Calculated properties

Ca3TaN3 [Cmcm]
functional: DFT-HSE06
calculated smallest direct gap: 1.222 eV

AgBS<sub>2</sub>, slab model of the (100) surface, thickness: approx. 13 Å, indexing: ordered cell, substitution: Te for outermost S
functional: HISS
calculated smallest direct gap: 2.188 eV

monoclinic indium gallium selenide (InGaSe<sub>3</sub>) [Cc], (010) face, 11.9 Å thick layer
functional: HISS
calculated smallest direct gap: 2.466 eV

tetragonal copper molybdenum selenide (Cu<sub>2</sub>MoSe<sub>4</sub>) [P-42m], nanosheet, 2-layer stack
functional: DFT-HSE06
calculated smallest direct gap: 1.837 eV

trigonal MgCd<sub>2</sub>SSe<sub>2</sub>(11-20) surface [P3m1], 7.8 Å thick layer
functional: DFT-HSE06
calculated smallest direct gap: 2.409 eV

monoclinic In<sub>4</sub>AlP<sub>2</sub>As<sub>3</sub>(010) surface [Cm], 6.3 Å thick layer
functional: DFT-HSE06
calculated smallest direct gap: 1.348 eV

pyrite-type GeN2 [Pa-3], (001) surface, 7.0 Å film
functional: HISS
calculated smallest direct gap: 3.351 eV

monoclinic indium bismuth sulfide (InBiS<sub>2</sub>) [C2/m], (010) face, 5.6 Å thick layer
functional: r²SCAN+SOC
calculated smallest direct gap: 0.800 eV

rhombohedral gallium aluminum nitride (Ga<sub>3</sub>AlN<sub>4</sub>) [R3m], (11-20) face, 6.3 Å thick layer
functional: DFT-HSE06
calculated smallest direct gap: 3.081 eV
experiment: Ga3AlN4 (alloy, P63mc): band gap = 3.95 eV (film, 106 nm, 300 K, spectroscopic ellipsometry)

Cu2GeS3 [Fdd2], (010) surface, 11.2 Å film
functional: DFT-PBEsol
calculated smallest direct gap: 0.473 eV
experiment: bulk Cu2GeS3 (Cc): band gap = 1.59 eV (exciton photoluminescence)

barite-type TlO<sub>4</sub>Cl(001) surface, 7.5 Å thick layer
functional: DFT (LDA)
calculated smallest direct gap: 4.506 eV

triclinic indium selenide (InSe<sub>3</sub>) [P1]
functional: HSE06+D3
calculated smallest direct gap: 1.651 eV